First-principles data

With PET-OMAD-S (machine-learned potential), we obtain for Ir2RhTe3S6 (space group C2/m) a G_Hill of 23.51 GPa, a Young's modulus (Voigt–Reuss–Hill average) of 65.21 GPa, a maximum phonon frequency at Γ (simulation cell) of 390.4 cm-1, a Poisson's ratio (Hill) of 0.387, a longitudinal wave speed cL in a polycrystal of 4.257 km/s and a transverse acoustic velocity vT in polycrystalline form of 1.830 km/s.
Calculations on Fr2WOCl5 (space group I4mm) with PET-MAD-S 1.6 (machine-learned potential) (remark: without LO-TO splitting) yield a highest-frequency Γ mode without LO–TO splitting of 967 cm-1.
With r2SCAN, we obtain for TaMoN2 (space group Pmm2) a lattice parameter a of 2.862 Å, a lattice constant b of 2.903 Å, a lattice parameter c of 5.025 Å, a volumetric mass density of 12.13 g/cc and a mean nearest-neighbour distance of 2.193 Å.
With LDA, we obtain for Pb4SSe2Te (space group Cmmm) a lowest zone-centre optic mode frequency (negative when imaginary) of 28.62 cm-1.
With LDA, we obtain for CaIn2O4 (calcium indate) (space group Fd-3m) (remark: without LO-TO splitting) a highest-frequency Γ mode without LO–TO splitting of 597 cm-1.
With PET-OMAD-S+D3(BJ) (machine-learned potential), we obtain for SrMg2N2 (space group P-3m1) a mean atomic volume of 13.8 Å³/atom.
With PBEsol, we obtain for Cd4ZnHgSe6 (space group P1) a formation energy of -0.52 eV per atom.
With r2SCAN+D3(BJ)+SOC, we obtain for Zr4ZnSnC2 (space group P-6m2) a formation energy of -0.79 eV per atom.
With optB86b-vdW, we obtain for HfMoPt4 (space group Pmmm) a density of states within about 0.2 eV of the Fermi energy of 0.570 states/eV per atom.
Calculations on CsAuPbTe2 (space group Cmme) (same cell size and shape as CsAuCdTe2) with sX-LDA yield a computed minimum direct band gap of 0.384 eV.
Calculations on CrVO4-type InPO4 (space group Cmcm) with r2SCAN+D3(BJ) (remark: doubtful: it relaxed to a cell whose proportions differ from the given one's by over 8%) yield a formation energy of -2.23 eV per atom.
Calculations on FrRb3Te2 (space group P-4m2) with PET-MAD-S 1.6 (machine-learned potential) yield a mean atomic volume of 54.2 Å³/atom.
Calculations on SrOs2O6 (space group P-31m) (+0.5% biaxial strain in the (0001) plane) with PBEsol yield a mean atomic volume of 13.8 Å³/atom.
Calculations on PtCu2Al (space group I-4m2) with MACE-MPA-0 (machine-learned potential) yield a compression modulus of 158 GPa.
With MS2, we obtain for Ti2IrSi3 (space group P4/mmm) a density of states within about 0.2 eV of the Fermi energy of 0.492 states/eV per atom.
Calculations on Ir2B (space group P6_3/mmc) with LDA yield a computed bandgap energy of 0.00 eV.
Calculations on Ni6InSn (space group P-6m2) with MACE-MPA-0 (machine-learned potential) yield a compression modulus of 158 GPa.
With DD-r2SCANH, we obtain for RbScC2O6 (space group R-3) a computed bandgap energy of 7.84 eV.
With HSE06, we obtain for Co3Ge (space group Pm-3m) a mean atomic volume of 12.3 Å³/atom.
With LDA, we obtain for VHf2NbC4 (space group Pmmm) a density of states within about 0.2 eV of the Fermi energy of 0.400 states/eV per atom.
Calculations on V4Si3Ge (space group R3) with PET-OMAD-S (machine-learned potential) (remark: without LO-TO splitting) yield a highest-frequency Γ mode without LO–TO splitting of 447 cm-1.
Calculations on InAl4SbAs4 (space group Imm2) (+1.5% biaxial strain in the (001) plane) with PBEsol+D3 yield a computed bandgap energy of 0.89 eV.
Calculations on BeCu2GeTe3Se (space group P1) with PBEsol yield a mean atomic volume of 23.6 Å³/atom.
With optB88-vdW, we obtain for La6MoO12 (space group R-3) (+1.5% biaxial strain in the (10-10) plane, other dimensions held) a computed bandgap energy of 2.52 eV.
Calculations on AlSn3C3N (space group Pm) with r2SCAN yield a lowest zone-centre optic mode frequency (negative when imaginary) of 102.1 cm-1.
Measurements on HgSO4 (Pmn21) find a band gap of 4.13 eV (298 K, UV-Vis-NIR transmittance). Calculations on HgSO4 (mercuric sulfate) (space group Pmn2_1) with DD-r2SCANH yield a computed bandgap energy of 4.64 eV.
Calculations on ZrMo5Ge2 (space group P-4m2) with MACE-MPA-0 (machine-learned potential) yield a C44 of 72.17 GPa, a Poisson's ratio (Hill) of 0.329, a longitudinal wave speed cL in a polycrystal of 6.221 km/s, a transverse acoustic velocity vT in polycrystalline form of 3.142 km/s and a θD^el of 415.3 K.
With MACE-MPA-0 (machine-learned potential), we obtain for TaPd2Pt (space group P4/mmm) a formation energy of -0.43 eV per atom.
Calculations on Sr2GaSbO6 (space group I4/m) with HSE06+BSE yield an index of refraction at 589 nm (excitons included) of 2.052.
With r2SCAN, we obtain for TaNbCo4Al6 (space group I4/mmm) (-1% biaxial strain in the (100) plane) (remark: without LO-TO splitting) a highest-frequency Γ mode without LO–TO splitting of 417 cm-1.
Calculations on HfPt2S6 (space group C2/m) with r2SCAN+rVV10 yield a mean atomic volume of 20.6 Å³/atom.
Calculations on ZrPd3B (space group Pm-3m) with MACE-MPA-0 (machine-learned potential) yield a formation energy of -0.36 eV per atom.